DFT results

* TiNb4C4 [I4/m, tetragonal], +1% strain applied along the [110] axis: vdW-DF-C09 DOS near EF (about ±0.2 eV) 0.486 states/eV per atom
* Ta3NbW2Co2 [Pmm2], on the lattice of Ta3NbW2Ru2: LDA DOS near EF (about ±0.2 eV) 0.983 states/eV per atom, maximum site-projected spin moment 0.001 Bohr magnetons
* Hf3S4SeTe [P3m1, trigonal]: PBEsol DOS near EF (about ±0.2 eV) 0.192 states/eV per atom
* Nb4MoIr3 [I4/mmm, tetragonal]: MVS DOS near EF (about ±0.2 eV) 1.015 states/eV per atom
* CaYSe2 [R-3m, rhombohedral]: PBEsol DOS near EF (about ±0.2 eV) 0.360 states/eV per atom, mean Fermi speed 6.449 10⁵ m/s
* RhPdAs [P-62m, hexagonal]: PBEsol DOS near EF (about ±0.2 eV) 0.281 states/eV per atom
* Ag6InSn [P-6m2, hexagonal]: PBEsol DOS near EF (about ±0.2 eV) 0.297 states/eV per atom
* Ni3Sb2 [Ibam]: mBEEF DOS near EF (about ±0.2 eV) 0.459 states/eV per atom
* FeI4 [I-42m]: r2SCAN+D3(BJ) DOS near EF (about ±0.2 eV) 0.814 states/eV per atom, spin polarization near EF 78.15 %, maximum site-projected spin moment 3.552 Bohr magnetons
* V7Ir [I4/mmm, tetragonal]: LDA DOS near EF (about ±0.2 eV) 0.880 states/eV per atom
* SrRuO3 [Imma, orthorhombic], biaxially strained by +2% in the (010) plane, cell otherwise fixed: PBEsol DOS near EF (about ±0.2 eV) 0.460 states/eV per atom, spin polarization near EF -26.17 %, maximum site-projected spin moment 1.306 Bohr magnetons, ΔE vs. the undeformed cell 11.85 meV per atom, mean in-plane stress (negative in compression) 8.045 GPa [experiment: unstrained SrRuO3 (perovskite, Pnma): ordered moment = 1.4 μB (for Ru, neutron diffraction)]
* Hf3Ga2 [P4/mbm]: HSE06 DOS near EF (about ±0.2 eV) 0.824 states/eV per atom
* GaCoF6 [R-3, rhombohedral], +1.5% [0001] uniaxial strain, lateral dimensions fixed: v2-sregTM (remark: doubtful: the run may have ended in a false, metastable or unconverged electronic or spin state) DOS near EF (about ±0.2 eV) 0.640 states/eV per atom
* U2Ir2Ga [P4/mbm, tetragonal]: LDA DOS near EF (about ±0.2 eV) 1.996 states/eV per atom, spin polarization near EF 4.80 %, maximum site-projected spin moment 0.052 Bohr magnetons
* Zr2Ir2SnAl [P-6m2]: rMGGAC DOS near EF (about ±0.2 eV) 0.627 states/eV per atom
* ThBi [Pm-3m, cubic]: HSE06 DOS near EF (about ±0.2 eV) 0.902 states/eV per atom, mean Fermi speed 4.709 10⁵ m/s, arithmetic mean of the Voigt and Reuss shear moduli 29.52 GPa, modulus of elasticity (Hill average) 78.93 GPa, elastic constant C11 116.5 GPa, elastic constant C12 62.61 GPa
* Ni, +0.75% strain applied along the [111] axis: vdW-DF-cx DOS near EF (about ±0.2 eV) 1.707 states/eV per atom, mean Fermi speed 2.803 10⁵ m/s, spin polarization near EF -80.05 %, maximum site-projected spin moment 0.622 Bohr magnetons, ΔE vs. the undeformed cell 0.882 meV per atom, σ (uniaxial, tension positive) 3.008 GPa [experiment: unstrained Ni (Fm-3m): ordered moment = 0.6 μB (for Ni, reduced to saturation at 0 K)]
* IrSn2 [Fm-3m], -0.75% biaxial strain in the (110) plane: LDA DOS near EF (about ±0.2 eV) 0.426 states/eV per atom, mean Fermi speed 7.645 10⁵ m/s, ΔE vs. the undeformed cell 1.105 meV per atom, mean in-plane stress (negative in compression) -1.254 GPa
* ordered IrGe0.5Si0.5 [P4/nmm, tetragonal]: r2SCAN DOS near EF (about ±0.2 eV) 0.639 states/eV per atom
* Hf5Hg4Al [P4/mmm, tetragonal]: LDA DOS near EF (about ±0.2 eV) 0.777 states/eV per atom
* Cs2RbRhO6 [Fm-3m, cubic]: MS2 DOS near EF (about ±0.2 eV) 1.291 states/eV per atom
* NbRu3 [I4/mmm, tetragonal], -3.6% [001] uniaxial strain, lateral dimensions fixed: optB88-vdW DOS near EF (about ±0.2 eV) 1.083 states/eV per atom, mean Fermi speed 4.403 10⁵ m/s, ΔE vs. the undeformed cell 26.06 meV per atom, σ (uniaxial, tension positive) -15.31 GPa
* Hf3Ge2 [P4/mbm, tetragonal], at 7.5 GPa: MS-PBEl DOS near EF (about ±0.2 eV) 0.669 states/eV per atom
* LaAlO [P4/nmm, tetragonal]: TM DOS near EF (about ±0.2 eV) 0.550 states/eV per atom
* MgCd2SnO4 [Imm2, orthorhombic], at 10 GPa: r2SCAN DOS near EF (about ±0.2 eV) 0.066 states/eV per atom
* C40 VSi2 [P6222]: MS-B86bl DOS near EF (about ±0.2 eV) 0.560 states/eV per atom
* Mo3B2 [P4/mbm, tetragonal]: HSE06 DOS near EF (about ±0.2 eV) 0.383 states/eV per atom
* CoAgSb6 [R-3]: HISS+SOC DOS near EF (about ±0.2 eV) 0.412 states/eV per atom
* GeSiC [I-4m2, tetragonal], ε_biax = +1.5% in the (001) plane: OFR2 DOS near EF (about ±0.2 eV) 0.086 states/eV per atom
* HfTiZr4Sn4 [P4/m, tetragonal]: PBEsol DOS near EF (about ±0.2 eV) 0.928 states/eV per atom, arithmetic mean of the Voigt and Reuss shear moduli 66.95 GPa, modulus of elasticity (Hill average) 168.6 GPa, elastic constant C11 198.0 GPa, elastic constant C12 82.20 GPa, elastic constant C13 82.83 GPa
* Mg3RuPd2InGa2 [Amm2, orthorhombic]: HSE06 DOS near EF (about ±0.2 eV) 0.274 states/eV per atom
* Fe3CoN4 [P-43m, cubic], ε_biax = +0.5% in the (001) plane: AM05 DOS near EF (about ±0.2 eV) 0.554 states/eV per atom